crystal	space group	system	functional	remark	result	experiment
rocksalt SrSe	-	P = 4 GPa	PBEsol	-	bulk modulus 62 GPa	SrSe (Fm-3m) at ambient pressure: bulk modulus = 46.7 GPa (298 K, isothermal)
MgGeN2	R-3m, rhombohedral	-	PBE	-	hole mass (harmonic mean over directions) 0.694 m_e	-
Ta2HfC3	I4/mmm, tetragonal	-	PBE	-	density of states within about 0.2 eV of the Fermi level 0.292 states/eV per atom	-
anatase (TiO2)	-	biaxial ε_∥ = -1%, (001) plane	GFN1-xTB (tight binding)	doubtful	mean electron mass 1.01 electron masses	unstrained TiO2 (anatase, I41/amd): electron mass = 1 m_e (single crystal)
B11 TiAu	-	-	LDA	-	volume 16.1 Å³ per atom	TiAu (Pm-3m): volume = 17.23 Å³/atom (diffraction)
YScIn2N4	R-3m, rhombohedral	-	LDA	-	hole mass (harmonic mean over directions) 0.613 m_e	-
fluorite-type LuH2	-	-	LDA	-	density of states within about 0.2 eV of the Fermi level 0.193 states/eV per atom; mean Fermi velocity 7.104 10⁵ m/s; Drude plasma energy (mean over directions) 5.143 eV; resistivity times mean free path, ρλ (mean over directions) 13.51 10⁻¹⁶ Ω m²	-
GaBNP	P3m1	+3% biaxial strain in the (0001) plane	PBEsol	-	volume 12.3 Å³ per atom	-